Simulation summary

Task: estimate the PBE result for alpha-Si3N4 (-1.5% equibiaxial strain in (0001)).
Answer: mean in-plane stress σ_∥ (positive = tensile) -7.216 GPa

Task: estimate the PBE+D3(BJ) result for ordered BiOCl0.75Br0.25 (#38) (+1.5% equibiaxial strain in (001)).
Answer: calculated energy gap 2.4 eV

Q: What does PBEsol give for Pd2Ni2PtSi3 (Pm)?
A: The volume is 14 A^3/atom.

When CoS (P63/mmc) at ambient pressure is measured, the volume is 12.66 Å³/atom (diffraction).
Task: estimate the PET-OMat-S (machine-learned potential) result for CoS (#194) (at 7.5 gigapascals).
Answer: volume 12 A^3/atom